lithium triniobate (space group P21/c) was studied in r2SCAN+D3, where its calculated band gap equals 3.62 eV. Experiment gives LiNb3O8 (P21/c) a band gap of 3.71 eV (powder, diffuse reflectance).
zinc blende beryllium selenide (on the r2SCAN structure) was studied in CAM-B3LYP, where its calculated band gap equals 6.43 eV. When it is measured, the band gap is 4.2 eV.
Within PBE+D3, NaSb (space group P21/c) is found to have a calculated band gap of 0.40 eV. In the lab, it shows a band gap of 0.82 eV.
eulytine (bismuth orthosilicate) was studied in DFT (PBE), where its calculated band gap equals 3.92 eV. In the lab, Bi4Si3O12 (I-43d) shows an optical gap of 4.35 eV (single crystal, transmission cut-off wavelength).
CdNa2Ge2S6 (space group Cc) (on the r2SCAN structure) was studied in an optimally tuned hybrid with spin-orbit coupling, where its calculated band gap equals 4.25 eV.
ruthenia (space group Pa-3) was studied in revPBE, where its calculated band gap equals 0.00 eV. As measured, RuO2 (P42/mnm) has a band gap of 0 eV (a metal, no gap).
lanthanum oxytelluride (space group I4/mmm) was studied in HSE06 hybrid DFT, where its calculated band gap equals 2.77 eV.
Al2Mg3Si3O12 garnet (on the r2SCAN structure) was studied in DD-r2SCANH, where its calculated band gap equals 9.20 eV. Measurements on it find a band gap of 8.7 eV (pyrope, 300 K, normal-incidence specular reflectance).
Cs2In2(Te4O10)(TeO3)2 (space group P-1) (on the r2SCAN structure) was studied in B3LYP, where its calculated band gap equals 4.76 eV.
Within HSE06+D3, Ta4Ba5O15 (space group P-3m1) is found to have a calculated band gap of 4.59 eV. When it is measured, the band gap is 3.98 eV (powder, UV-vis diffuse reflectance).
α-gallium monotelluride was studied in HSE06+D3, where its calculated band gap equals 1.52 eV. In the lab, it shows a band gap of 1.7 eV (monoclinic).
Within revPBE, RuGa2 (space group Fddd) is found to have a calculated band gap of 0.10 eV. In the lab, RuGa2 (Fddd) shows an optical gap of 0.85 eV (300 K, direct).
Within HSE06 hybrid DFT, cubic spinel trigermanium tetranitride is found to have a calculated band gap of 3.48 eV.
GaYBa2Te5 (space group Cmc21) (on the r2SCAN+rVV10 structure) was studied in r2SCAN0, where its calculated band gap equals 1.88 eV. Experiment gives GaYBa2Te5 (Cmc21) a band gap of 1.08 eV (powder, diffuse reflectance).
Within G0W0@PBE, AuTeI (space group P21/c) (on the r2SCAN+rVV10 structure) is found to have a calculated band gap of 1.40 eV. As measured, it has an optical gap of 0.9 eV (approximate value, spectral reflectance).
Within PBE0, SnCu2Tl2S4 (space group Ibam) is found to have a calculated band gap of 1.94 eV. Measurements on SnCu2Tl2S4 (Ibam) find a band gap of 1.4 eV (powder).
AlVTe2O8 (space group P21/c) (on the r2SCAN+rVV10 structure) was studied in LC-ωPBE, where its calculated band gap equals 9.16 eV. Experiment gives it a band gap of 2.9 eV (UV-vis diffuse reflectance).
Within r2SCAN's gap plus its shift to 300 K, by r2SCAN's harmonic phonons, and in part a learned potential's expansion of a structure that it relaxed and DFT didn't, skutterudite iridium triantimonide (on the r2SCAN structure) is found to have a calculated band gap of 0.27 eV.
bismuth manganese trioxide (space group C2/c) was studied in HSE06+D3, where its calculated band gap equals 1.95 eV. As measured, it has a band gap of 0.9 eV (monoclinic distorted perovskite, powder, soft X-ray emission and absorption).
Within an optimally tuned hybrid with spin-orbit coupling, zinc monoarsenide (space group Pbca) (on the r2SCAN structure) is found to have a calculated band gap of 0.81 eV. In experiments on it, the band gap is 0.9 eV (diffuse reflectance).
titanium(III) oxybromide (space group Pmmn) (on the r2SCAN+U+rVV10 structure) was studied in G0W0@HSE06 with spin-orbit coupling, where its calculated band gap equals 2.83 eV. As measured, TiOBr (Pmmn) has a band gap of 2.0 eV (single crystal, transmittance edge).
Within HSE06, corrected for spin-orbit coupling, GaSm4SbS9 (space group Aea2) (remark: 4f levels left out) is found to have a calculated band gap of 3.04 eV. Experiment gives it a band gap of 2.23 eV (orthorhombic).
chalcopyrite cadmium tin diphosphide (on the r2SCAN+rVV10 structure) was studied in G0W0@HSE06, where its calculated band gap equals 1.33 eV. In the lab, CdSnP2 (I-42d) shows a band gap of 1.17 eV (chalcopyrite).
sodium metaborate (space group R-3c) was studied in HSE06 hybrid DFT, where its calculated band gap equals 5.90 eV.
calcite-type iron(III) borate (on the r2SCAN+U structure) was studied in G0W0@HSE06 with spin-orbit coupling, where its calculated band gap equals 4.86 eV.
Within r2SCAN0, tellurium(IV) iodide (space group I41/amd) is found to have a calculated band gap of 3.35 eV.
thallium tetrathiophosphate (space group Pnma) (on the r2SCAN+rVV10 structure) was studied in HSE06 hybrid DFT, where its calculated band gap equals 2.63 eV. In experiments on Tl3PS4 (Pnma), the band gap is 2.2 eV (from P K emission and absorption edges, error 0.3 eV, X-ray emission and absorption).
Within B3LYP, MnBr2 (space group P-3m1) (remark: it relaxed far from the starting structure) is found to have a calculated band gap of 4.73 eV. In experiments on MnBr2 (P-3m1), the band gap is 4.4 eV (film, 1 layer, 1.7 K, scanning tunnelling spectroscopy).
Within HSE06 hybrid DFT, K2FeGe3Se8 (space group P21) is found to have a calculated band gap of 2.33 eV. Measurements on K2FeGe3Se8 (P21) find a band gap of 1.95 eV (monoclinic).
Within B3LYP, rutile plumbic oxide is found to have a calculated band gap of 0.29 eV. Experiment gives PbO2 (P42/mnm) an optical gap of 1.7 eV (β).
Within HISS, NaAsS2 (space group P21/c) (on the r2SCAN structure) is found to have a calculated band gap of 2.25 eV. Experiment gives NaAsS2 (P21/c) a band gap of 2.23 eV.
cubic Sc2O3 (space group Ia-3) (on the r2SCAN structure) was studied in PBE0, where its calculated band gap equals 6.45 eV. When it is measured, the optical gap is 5.65 eV (polycrystal, Tauc analysis of the UV absorption edge).